Compound; Space group; Case; measured; Method; Remark; Result
hexagonal CsY₂TlSe₄; P6̄m2, #187; +1% uniaxial strain along [0001]; -; r2SCAN; -; "energy relative to the unstrained structure 0.604 meV/atom; uniaxial stress (tension positive) 0.631 GPa"
orthorhombic VCrB₂; Amm2, #38; at 10 GPa; -; r2SCAN; -; "mean density of states in a window of roughly ±0.2 eV centred on E_F 0.500 states/eV per atom; mean Fermi speed 3.797 10⁵ m/s"
tetragonal ordered Sc₀.₅In₀.₂₅Al₀.₂₅N; P4mm, #99; -; -; MGGAC; -; electron effective mass 0.33 m0
L21 VFe₂Si; -; at 7.5 GPa; -; r2SCAN; -; lowest zone-center optical phonon frequency (negative if imaginary) 262.9 cm^-1
HgBiOTe; C2; -; -; MACE-MPA-0 (machine-learned potential); -; cell volume per atom 25 Å3/atom
monoclinic PtAu₃; C2/m, #12; +1.2% biaxial strain in the (001) plane; -; LDA; -; "mean density of states in a window of roughly ±0.2 eV centred on E_F 0.392 states/eV per atom; mean Fermi speed 7.600 10⁵ m/s"
SrCaCdGa; F-43m; -; -; SevenNet-0 (machine-learned potential); -; "polycrystalline longitudinal elastic wave velocity v_l 3.161 km/s; polycrystalline transverse sound velocity 1.535 km/s; θ_D from the mean sound velocity 166.8 K"
rhombohedral vanadium diboride; R3̄m, #166; -; VB2 (phase not stated): band gap = 0 eV (metallic, no gap); HSE06; -; theoretical energy gap 0.0 eV
InGaAl2Sb4; Cm; -; -; WC; -; formation energy from the elements -0.1 eV per atom
tetragonal ZrAgGe₂; P4/nmm, #129; -; -; PBEsol; -; formation energy from the elements -0.5 eV per atom
RaAuSF; P4/nmm; -; -; HISS; -; lowest zone-center optical phonon frequency (negative if imaginary) -105.6 cm^-1
cubic IrRh₇; Fm3̄m, #225; -; -; PBEsol; -; "ν_VRH 0.252; polycrystalline longitudinal elastic wave velocity v_l 6.290 km/s; polycrystalline transverse sound velocity 3.623 km/s; θ_D from the mean sound velocity 502.2 K"
ScRuCo2C; P4/mmm; -; -; WC; -; magnetic moment 0.2 μB per atom
tetragonal RhCu₂; I4/mmm, #139; -; -; PBEsol; -; "phonon contribution to the basal-plane electrical resistivity at 300 K 9.070 μΩ cm; c-axis ρ_e-ph at 300 K 16.20 μΩ cm; electron-phonon interaction constant lambda 0.250; average distance an electron travels between collisions at 300 K 7.597 nm"
CuCdAlS3; Cm; -; -; r2SCAN; -; formation energy from the elements -0.9 eV per atom
rhombohedral ordered Sn₀.₂₅Ge₀.₇₅S₀.₅Se₀.₅; R3m, #160; -1.5% biaxial strain in the (0001) plane; -; r2SCAN; doubtful: it relaxed to a cell whose proportions differ from the given one's by over 8%; lowest zone-center optical phonon frequency (negative if imaginary) 34.88 cm^-1
tetragonal ordered In₀.₂Al₀.₈Sb; I4̄m2, #119; -; -; MACE-MPA-0 (machine-learned potential); -; lowest zone-center optical phonon frequency (negative if imaginary) 43.00 cm^-1
orthorhombic lithium tetraselenophosphate; Pmn2₁, #31; at 1.5 GPa; -; M06; -; theoretical E_g^dir 3.836 eV
trigonal ordered MnSe₀.₁₂₅Te₀.₈₇₅; P3m1, #156; -; -; rVV10; not the ground state; "mean density of states in a window of roughly ±0.4 eV centred on E_F 0.868 states/eV per atom; degree of spin polarisation around E_F -77.08 %; highest spin moment of any atom 4.368 μB"
monoclinic ordered MgSn₀.₅Ge₀.₅N₂; Pc, #7; -; -; PBEsol; -; bulk modulus B_0 140 GPa
monoclinic indium sulphide; C2/m, #12; +1% biaxial strain in the (001) plane; -; r2SCAN; -; "energy relative to the unstrained structure 1.620 meV/atom; average in-plane stress (tensile positive) 1.088 GPa"
orthorhombic Zn₆S₅Se; Pmm2, #25; -; -; r2SCAN; -; "lowest zone-center optical phonon frequency (negative if imaginary) 55.25 cm^-1; isotropic average of the lattice thermal conductivity tensor at 300 K 20.74 W m-1 K-1; average κ_L at 300 K (isotopically pure) 21.95 W m-1 K-1"
Sr2ZnBi2; Cmc21; -; -; evGW0@r2SCAN; -; theoretical energy gap 0.4 eV
orthorhombic TiZnNi₆; Cmmm, #65; on the lattice of ZrTiNi6; -; PBEsol; -; lowest zone-center optical phonon frequency (negative if imaginary) 98.41 cm^-1
tetragonal NaLaVO₄; P4/nmm, #129; -; -; PBEsol; not the ground state; formation energy from the elements -2.7 eV per atom
tetragonal ordered Ba₀.₅Sr₀.₅La₂CdO₅; I422, #97; -; -; WC; -; theoretical energy gap 2.7 eV
InSiTe3; P-31m; -1.6% uniaxial strain along [1-100]; -; MACE-MPA-0+D3(BJ) (machine-learned potential); -; cell volume per atom 31 Å3/atom
rhombohedral ScSb₂InO₆; R3, #146; -; -; PBEsol; -; "direction-averaged optical dielectric constant 4.906; n_avg (long-wavelength limit, mean over directions) 2.215; birefringence Δn (n_e − n_o) -0.109"
half-Heusler ScNiSb; F4̄3m, #216; -; band gap = 0.38 eV (Arrhenius fit of resistivity); HSE06; -; theoretical energy gap 0.4 eV
NaAlI4; I-4; -; -; r2SCAN+D3(BJ); doubtful: it relaxed to a cell whose proportions differ from the given one's by over 8%; theoretical E_g^dir 4.391 eV
trigonal TiRu₂CN₂; P3̄m1, #164; -; -; r2SCAN+SOC; -; mean density of states in a window of roughly ±0.2 eV centred on E_F 0.673 states/eV per atom
rhombohedral ordered Mg₀.₆Zn₀.₄O; R3̄m, #166; -1.6% biaxial strain in the (0001) plane; -; r2SCAN; -; "energy relative to the unstrained structure 6.339 meV/atom; average in-plane stress (tensile positive) -6.646 GPa"